DFT results

With hybrid DFT (HSE06), we obtain for Ba$_2$BiInS$_5$ (Cmc2$_1$) a formation energy of -1.39 eV atom⁻¹.
With DFT (r2SCAN), we obtain for Ca$_2$Cu$_6$As$_5$ (I4/mmm) a maximum zone-center phonon frequency without the nonanalytic correction of 225 cm⁻¹ and a lowest optical phonon frequency of -47 cm⁻¹.
With G0W0 from r²SCAN, we obtain for Hf$_2$S$_3$ (C2/m) a band narrowing at E$_F$ from r2SCAN to G0W0 of -1 %, a width of the occupied bands in r²SCAN-based single-shot GW of 1.86 eV and a G0W0 quasiparticle weight at the Fermi level (r2SCAN starting point) of 0.695.
Calculations on CuVO(SeO$_3$)$_2$ (P2$_1$/c) with r²SCAN+U yield a calculated direct band gap of 1.15 eV.
Calculations on Ba2NiRuO6 (No. 164) with Meep, on r²SCAN yield a dense-line contrast of the mask of 99.9 % and a mask's best-focus shift between two pitches of 9.3 nm.
Calculations on La$_3$CuGeSe$_7$ (P6$_3$) with r²SCAN+rVV10 yield a volumetric mass density of 6.00 g/cm³, an energy above the lowest-energy combination of other phases of -48 meV/atom and a cohesive energy of 4.96 eV atom⁻¹.
With DFT (r2SCAN), we obtain for ordered Ta$_{0.5}$Nb$_{1.5}$InC (P3m1) a plasma frequency anisotropy ω$_p$,mid/ω$_p$,max along the principal axes of 1, an α$_{sol}$ (flat surface) of 48 %, a visible light transmittance of a film 200 nm thick of 0.00 %, a negative of the ratio of the real to the imaginary part of the permittivity at 555 nm of 0.00, an optical reflectance for 555 nm light of 47 % and a reflectivity difference ΔR between polarisations at λ = 555 nm of 6 points.
With strained cells' stresses (r²SCAN), we obtain for M'-yttrium tantalate a longitudinal elastic stiffness given to AMSET of 257 GPa.
Calculations on La$_3$N$_2$Se (P$\bar{3}$m1) with DFT (r2SCAN) (remark: without scattering by electrons; metallic, and in good metals electrons carry most of the heat; the lattice part leaves out scattering by electrons, so may be too high) yield a κ$_L$ along a at 300 K (BTE, r2SCAN) of 4.84 W/mK, a b-axis lattice thermal conductivity at 300 K from the Boltzmann transport equation with r2SCAN of 4.84 W/mK, a lattice contribution to the c-axis thermal conductivity at 300 K from Boltzmann transport theory at the r2SCAN level of 5.42 W/mK, an isotope-pure κ$_{ph}$ at T = 300 K, averaged over directions (BTE, r2SCAN) of 5.06 W/mK and a r2SCAN Boltzmann-transport lattice thermal conductivity κ$_l$ along the best-conducting direction at 300 K of 5.42 W/mK.
With hybrid DFT (HSE06), we obtain for PbTi2O6 (Pbcn) (temperature: 300) a BTE-predicted c-direction phonon thermal conductivity κ$_{ph}$ at 300 K in HSE06 of 4.56 W/mK.
Calculations on cesium metatitanate (Cmcm) with hybrid DFT (HSE06) yield a calculated direct band gap of 5.12 eV, a calculated band gap including spin-orbit coupling of 5.01 eV, a volumetric mass density of 5.03 g/cm³ and an energy above the lowest-energy combination of other phases of 40 meV/atom.
With DFT (r2SCAN), we obtain for perovskite strontium stannate (Pnma) a κ$_L$ along a at 300 K (BTE, r2SCAN) of 4.96 W/mK, a b-axis lattice thermal conductivity at 300 K from the Boltzmann transport equation with r2SCAN of 5.03 W/mK, a lattice contribution to the c-axis thermal conductivity at 300 K from Boltzmann transport theory at the r2SCAN level of 4.81 W/mK, a Λ$_{50}$ at 300 K (phonon BTE, r2SCAN) of 28.3 nm, an isotope-pure κ$_{ph}$ at T = 300 K, averaged over directions (BTE, r2SCAN) of 4.97 W/mK and a relative weight of four-phonon processes in the scattering of heat-conducting phonons at 300 K (r2SCAN Boltzmann transport) of 10.3 %. When it is measured, the thermal conductivity is 4.5 W/(m K) (polycrystal, 295 K).
Calculations on a (10$\bar{1}$0) slab of wurtzite gallium nitride with DFT (r2SCAN) yield an E$_{vac}$ − E$_{VBM}$ of 5.86 eV. Experimentally, GaN (P63mc) has an ionisation energy of 7.5 eV (p-type; sum of electron affinity and band gap).
With derived from Berry phases under strain for piezoelectricity (r²SCAN+rVV10, with PBEsol+U's ε∞), we obtain for Cd3MnTe4 (Pmm2) a piezoelectric sensing figure of merit of a clamped film of 1.1 GV/m.
Calculations on Cu$_2$Al$_3$ (P$\bar{3}$m1) with DFT (r2SCAN) yield a direction-averaged CLTE at 300 K (full QHA with r2SCAN) of 15.1 ×10⁻⁶ K⁻¹ and a r²SCAN fraction of the positive part of CTE(300 K) compensated by modes with γ$_i$ < 0 of 0.00 %.
With r²SCAN with the coupling to phonons, we obtain for scandium monogermanide (Cmcm) a Sommerfeld constant from r2SCAN with any spin-orbit coupling correction included of 2.81 mJ/(mol K²).